DFT results

We ran r²SCAN-L on Al7InN2P6 (space group No. 25) (+2.4% [010] uniaxial strain) and found that its strain energy Es is 4.627 meV atom⁻¹ and its uniaxial stress σ (positive in tension) is 3.394 GPa.
We ran DD-RSH-CAM on C5H4P2O3Se2 (space group No. 2) (under 2 GPa pressure) and found that its theoretical electronic band gap is 3.14 eV.
We ran HISS+SOC on PtSc6Se2 (space group No. 189) and found that its mean density of states in a window of roughly ±0.2 eV centred on EF is 0.705 states/eV per atom.
When CoCu2PbSe4 (space group No. 121) is calculated with GGA-PBEsol, the ΔHf is -0.15 eV per atom.
We ran PET-OMAD-S (machine-learned potential) on Ag2Te3 (space group Fdd2) and found that its cell volume per atom is 28.8 A^3/atom.
When Ta3Cr2Mo4 (space group P-3m1) (+1.5% uniaxial strain along [1-100]) is calculated with GGA-PBEsol, the cell volume per atom is 15.2 A^3/atom.
We ran MACE-MPA-0 (machine-learned potential) on Ba2PtF6 (space group I4/mmm) (remark: without LO-TO splitting) and found that its top zone-centre optical mode is 501 cm-1.
We ran LDA on AgSr5 (space group No. 123) and found that its mean density of states in a window of roughly ±0.2 eV centred on EF is 1.040 states/eV per atom, its G_Hill is 11.08 GPa, its modulus of elasticity (Hill average) is 28.92 GPa, its elastic constant C11 is 48.55 GPa, its elastic constant C12 is 4.69 GPa and its elastic constant C13 is 20.26 GPa.
We ran PET-OMat-S (machine-learned potential) on AuSb3Sn2 (space group No. 9) (remark: without LO-TO splitting) and found that its top zone-centre optical mode is 166 cm-1.
When Ir4MgTi3 (space group No. 166) is calculated with HSE, the cell volume per atom is 14.8 A^3/atom.
When GaInNSb (space group No. 156) (under 6 GPa pressure) is calculated with r²SCAN, the mean density of states in a window of roughly ±0.2 eV centred on EF is 0.278 states/eV per atom.
When N3NiSr3 (space group No. 63) is calculated with r²SCAN (remark: doubtful: two programs disagree under PBEsol), the highest spin moment of any atom is 0.464 μ_B.
We ran Stillinger-Weber (force field) on Cd7Se5Te2 (space group No. 160) and found that its bulk modulus K is 49 GPa.
We ran r²SCAN+D3(BJ) on phenanthrene (C14H10) and found that its cell volume per atom is 9.4 A^3/atom. Experiment gives it a volume of 10.09 Å³/atom (diffraction).
We ran LDA on Br3InK (space group No. 146) and found that its hole effective mass mh* harmonically averaged over directions is 0.963 m_e.
We ran GGA-PBEsol on Co3Mn2Ni3Pt4 (space group No. 10) (under biaxial strain of +4.5% in the (001) plane) and found that its theoretical electronic band gap is 0.00 eV.
We ran MACE-MPA-0 (machine-learned potential) on Cl2I2K2Mg (space group No. 139) and found that its ΔHf is -1.75 eV per atom.
When La2Pt4Al3Si (space group P-4m2) is calculated with GGA-PBEsol, the cell volume per atom is 18.8 A^3/atom.
When FeMg5Y3 (space group No. 189) is calculated with HISS (remark: not the ground state), the total magnetic moment per atom is 0.31 μB per atom.
We ran GGA-PBEsol on Pd5Ag2Bi (space group I4/mmm) and found that its ΔHf is -0.16 eV per atom.
We ran HSE06+D3(BJ) on C8H10N2O6 (space group No. 1) (-2.4% [100] uniaxial strain) and found that its theoretical direct gap Eg,dir is 4.570 eV.
We ran PET-OMat-S (machine-learned potential) on LaCu3As2 (space group P-3m1) and found that its lowest optical phonon frequency at Γ (imaginary shown as negative) is 74.21 cm-1.
We ran PET-OMat-S (machine-learned potential) on Mg3Cu4Sn (space group I4/mmm) (on the lattice of Mg3Cu4Al) and found that its G_Hill is 39.73 GPa, its modulus of elasticity (Hill average) is 105.4 GPa, its elastic constant C11 is 180.0 GPa, its elastic constant C12 is 35.09 GPa, its elastic constant C13 is 91.13 GPa and its elastic constant C33 is 119.9 GPa.
We ran HSE on B2O6PbSr (space group No. 148) (under biaxial strain of +1.5% in the (0001) plane) and found that its unit cell dimension a is 5.099 angstrom, its c-axis lattice parameter is 16.99 angstrom, its ρ_calc is 5.370 g/cc, its average nearest-neighbor distance is 1.576 angstrom, its min. O–1NN distance is 1.380 angstrom and its distance from O to its farthest first-shell neighbor is 1.380 angstrom.